{"compound": "ordered Hg0.5Zn0.5S", "space_group": "P63mc, #186", "system": "uniaxial strain ε = +1.6% along [11-20]", "method": "HSE06@PBE", "calculated band gap [eV]": 1.3}
{"compound": "Co4MoNb", "space_group": "F-43m, #216", "system": "uniaxial strain ε = +3% along [111]", "method": "GGA-PBEsol", "calculated band gap [eV]": 0.0}
{"compound": "Cd2GeSiO6", "space_group": "R3, #146", "method": "DFT-LDA", "calculated band gap [eV]": 1.9}
{"compound": "ordered Ge0.375Si0.625", "space_group": "Pmm2, #25", "system": "under biaxial strain of +1% in the (001) plane", "method": "r²SCAN", "calculated band gap [eV]": 0.5}
{"compound": "alpha-Zr", "method": "DFT-LDA", "calculated band gap [eV]": 0.0, "measured": "band gap 0 eV (hexagonal, a metal, no gap)"}
{"compound": "Ir2TiHfSi4", "space_group": "Pm, #6", "system": "under 3 GPa", "method": "r²SCAN", "calculated band gap [eV]": 0.0}
{"compound": "wurtzite CdSe", "system": "under biaxial strain of +0.8% in the (11-20) plane", "method": "GGA-PBEsol", "calculated band gap [eV]": 0.5, "measured": "unstrained CdSe (P63mc): band gap 1.7 eV (bulk)"}
{"compound": "PbSe", "space_group": "Cmcm, #63", "system": "uniaxial strain ε = -1.2% along [100]", "method": "DFT-LDA", "calculated band gap [eV]": 0.5, "measured": "unstrained PbSe (phase not stated): band gap 0.27 eV (300 K, direct, at L point)"}
{"compound": "Al3Ga3As5Sb", "space_group": "Cm, #8", "system": "under biaxial strain of -1% in the (001) plane", "method": "HSE06@PBE", "calculated band gap [eV]": 1.3}
{"compound": "InSc3Y2N6", "space_group": "C2/m, #12", "method": "GW (G₀W₀@PBEsol)", "calculated band gap [eV]": 1.6}
{"compound": "PdAsSe", "space_group": "Immm, #71", "method": "LDA (VWN)", "calculated band gap [eV]": 0.0}
{"compound": "ordered Sn0.5Ge0.25Si0.25", "space_group": "P-4m2, #115", "system": "under 1.5 GPa", "method": "GGA-PBE", "remark": "doubtful: the gap is so narrow that the bands may be crossed or inverted", "calculated band gap [eV]": 0.1}
{"compound": "TiSi2O6", "space_group": "C222", "system": "at 4 GPa", "method": "GLLB-SC", "calculated band gap [eV]": 6.9}
{"compound": "KF", "space_group": "Fm-3m", "method": "GW (G₀W₀@LDA)", "calculated band gap [eV]": 10.2, "measured": "band gap 10.8 eV"}
{"compound": "SnTiBa2O6", "space_group": "P4/mmm, #123", "system": "uniaxial strain ε = +2% along [001]", "method": "rev-vdW-DF2", "calculated band gap [eV]": 2.0}
{"compound": "GeTi3C3Sn", "space_group": "P3m1, #156", "system": "constrained to the GeNb3C3Sn lattice", "method": "r²SCAN", "calculated band gap [eV]": 0.0}
{"compound": "wurtzite AlP", "method": "HSE", "calculated band gap [eV]": 2.7, "measured": "AlP (F-43m): band gap 2.43 eV"}
{"compound": "ordered Na2S0.5Se0.5", "space_group": "P4/mmm, #123", "method": "DFT-LDA", "calculated band gap [eV]": 2.1}
{"compound": "GeS", "system": "2D sheet, strained +1% along both in-plane axes", "method": "HSE06@PBE", "calculated band gap [eV]": 2.5}
{"compound": "HgPbSSe", "space_group": "P63mc, #186", "method": "HSE06@PBE", "calculated band gap [eV]": 1.3}
{"compound": "WSSe", "space_group": "Pm, #6", "method": "PBE+D3(BJ)", "calculated band gap [eV]": 0.9, "measured": "WSSe (P3m1): optical gap 1.89 eV (film, 1 layer, 4 K, reflectance contrast and photoluminescence)"}
{"compound": "Sb6STe8", "system": "2D sheet, strained +2.4% along both in-plane axes", "method": "AM05", "calculated band gap [eV]": 0.4}
{"compound": "C15 V2Ta", "system": "uniaxial strain ε = -1.6% along [111]", "method": "GGA-PBEsol", "calculated band gap [eV]": 0.0, "measured": "unstrained V2Ta (C-15, Fd-3m): band gap 0 eV (a metal, no gap)"}
{"compound": "Fe2PBr", "space_group": "P4mm, #99", "system": "ferromagnetic", "method": "PBE+D3(BJ)", "calculated band gap [eV]": 0.0}